First-principles data

Zn4BeMgTe6 (P3m1) / DFT-r2SCAN / reciprocal of the direction-averaged inverse hole effective mass 0.310 m_0
La2YSn (P4/mmm) / r²SCAN+SOC / formation enthalpy -0.52 eV atom⁻¹
Mg3Sr3Ca4Ba2 (C2/m) / DFT-r2SCAN / electronic density of states near the Fermi level (within about 0.4 eV) 1.034 states/eV per atom / maximum zone-centre phonon frequency ω_max of the modelled cell 179.7 cm^-1 / formation energy referenced to the P4/mmm phases of Ba2SrMg and Ca2SrMg 11.05 meV atom⁻¹
Y4Si2N (I4/mmm) / DFT-PBEsol / compression modulus 91 GPa
AuPt2Hf3 (P4/mmm) / DFT-r2SCAN / crystal density 16.72 g/cm³ / average nearest-neighbor distance ⟨d_NN⟩ 2.873 Å / lattice parameter a 3.376 Å / c-axis length 9.783 Å / mean radius of the first coordination shell around the hafnium site 3.045 Å
RhLiCs2F6 (P-3m1) / r²SCAN+D3(BJ) (remark: doubtful) / conduction-band effective mass 7.25 m_0
CrMo2Pt6Zn3 (Cmmm) / DFT-HSE06 (remark: not the ground state) / formation enthalpy -0.53 eV atom⁻¹
Mg2SrP2 (P-3m1), uniaxial [0001] strain of +2.4% / DFT-PBEsol (remark: without LO-TO splitting) / ω_max(Γ) 314 cm^-1
A15 RhNb3, +1% (111) biaxial strain / DFT-HSE06 / calculated energy band gap 0.00 eV; vs experimental value: unstrained RhNb3 (Pm-3n): band gap 0 eV (a metal, no gap)
Hf2ZrInC (P4/mmm) / SG4 / formation enthalpy -0.57 eV atom⁻¹
zinc-blende MgSe (F-43m), -1.2% biaxial strain in the (001) plane / DFT-HSE06 / calculated lowest direct band-gap energy E_dir 3.654 eV; vs experimental value: unstrained MgSe (zincblende, F-43m): band gap 4.0 eV
CaSiTeO6 (P-6c2), uniaxial [0001] strain of +4.5% / DFT-r2SCAN / cell volume per atom 12.3 A^3/atom
SnPb4SeTe4 (C2/m), +2% uniaxial strain along [001], other dimensions held / DFT-HSE06 / average nearest-neighbor distance ⟨d_NN⟩ 3.170 Å / smallest first-neighbour distance of tin 3.195 Å / longest Sn–neighbour distance in the first coordination sphere 3.196 Å
Ti2SiC (P4/mmm), uniaxial [100] strain of -1% / DFT-PBEsol / electronic density of states near the Fermi level (within about 0.2 eV) 0.214 states/eV per atom / ⟨v_F⟩ 3.348 10⁵ m/s / energy relative to the unstrained structure 0.860 meV atom⁻¹ / uniaxial normal stress (compression negative) -2.120 GPa
PtBaN (P4_2/mmc) / MACE-MPA-0 (machine-learned potential) / cell volume per atom 21.2 A^3/atom
ScGa5InN7 (R3m) / optB86b-vdW / calculated lowest direct band-gap energy E_dir 1.054 eV
SnMoO2 (C2/m) / HSE12s / maximum spin magnetic moment on a single atom 1.946 μB
SnRhHfLi (F-43m) / DFT-r2SCAN / formation enthalpy -0.79 eV atom⁻¹
AuBa2P (R-3m) / DFT-r2SCAN / formation enthalpy -1.05 eV atom⁻¹
InRh2Zn (Fm-3m), lattice parameters set to LiRh2In values / DFT-r2SCAN / average nearest-neighbor distance ⟨d_NN⟩ 2.676 Å / ⟨d_NN⟩ (Zn site, 8-fold coordination) 2.676 Å
InSc2N3 (I4/mmm), 10 GPa / DFT-PBEsol (remark: without LO-TO splitting) / ω_max(Γ) 602 cm^-1
Lu2S2BrI (Pmm2) / MACE-MPA-0+D3(BJ) (machine-learned potential) / formation enthalpy -2.10 eV atom⁻¹
AlInScN3 (P3m1), 2 GPa / PET-OMAD-S (machine-learned potential) / cell volume per atom 10.6 A^3/atom
Ti2Ag5Au (Cmmm) / DFT-PBEsol (remark: doubtful: the cell and its end members may not have kept one structure) / formation energy referenced to the I4/mmm phases of TiAu3 and TiAg3 -7.853 meV atom⁻¹